{"formula": "CuTaS3", "sg": "Pnma, no. 62", "case": "+2.4% (001) biaxial strain", "observed": "unstrained CuTaS3 (Pnma): volume = 19.80 Å³/atom (diffraction)", "xc": "DFT (PBEsol)", "volume [Å³ per atom]": 20}
{"formula": "ScAg2CoF7", "sg": "Imma, no. 74", "xc": "PBE+U", "volume [Å³ per atom]": 15}
{"formula": "PbSnSeTe", "sg": "P4/mmm, no. 123", "case": "-1.5% (001) biaxial strain", "xc": "DFT (LDA)", "volume [Å³ per atom]": 28}
{"formula": "MgCd2STe2", "sg": "Imm2, no. 44", "case": "+2% (100) biaxial strain", "xc": "DFT (LDA)", "volume [Å³ per atom]": 29}
{"formula": "Ca2Sc2CAs2", "sg": "P-6m2, no. 187", "case": "uniaxial strain ∥ [0001]: +1.2%", "xc": "DFT (r2SCAN)", "volume [Å³ per atom]": 24}
{"formula": "Ge3SiO8", "sg": "R-3, no. 148", "case": "uniaxial strain ∥ [1-100]: -1.6%", "xc": "MACE-MPA-0 (machine-learned potential)", "volume [Å³ per atom]": 9}
{"formula": "Ti3GeO8", "sg": "Pm", "case": "-2% uniaxial strain along [010]", "xc": "PET-OMAD-S (machine-learned potential)", "volume [Å³ per atom]": 16}
{"formula": "CsRbZrBr3I3", "sg": "C2, no. 5", "xc": "PET-OMAD-S (machine-learned potential)", "volume [Å³ per atom]": 38}
{"formula": "Ge3SiC2", "sg": "P3m1, no. 156", "case": "at a pressure of 0.5 GPa", "xc": "MACE-MPA-0 (machine-learned potential)", "remark": "doubtful: it relaxed to a cell whose proportions differ from the given one's by over 8%", "volume [Å³ per atom]": 15}
{"formula": "IrFe3", "sg": "Cmmm, no. 65", "case": "at a pressure of 4 GPa", "xc": "MACE-MPA-0 (machine-learned potential)", "volume [Å³ per atom]": 13}
{"formula": "Tb6Co2In", "sg": "Immm, no. 71", "xc": "DFT (PBE)", "volume [Å³ per atom]": 25}
{"formula": "PdAuSn8", "sg": "C222", "xc": "revPBE", "volume [Å³ per atom]": 26}
{"formula": "SrBaZr2O6", "sg": "P4/mmm, no. 123", "xc": "rigid-ion Morse (force field)", "volume [Å³ per atom]": 15}
{"formula": "TaVO5", "sg": "P2/m", "observed": "TaVO5 (Pnma): volume = 16.19 Å³/atom (diffraction)", "xc": "DFT (PBEsol)", "volume [Å³ per atom]": 11}
{"formula": "CuAuO2", "sg": "R-3m, no. 166", "case": "at a pressure of 6 GPa", "xc": "DFT (PBEsol)", "volume [Å³ per atom]": 11}
{"formula": "YScIn2N4", "sg": "Pmm2, no. 25", "case": "uniaxial strain ∥ [100]: -0.8%", "xc": "optB86b-vdW", "volume [Å³ per atom]": 13}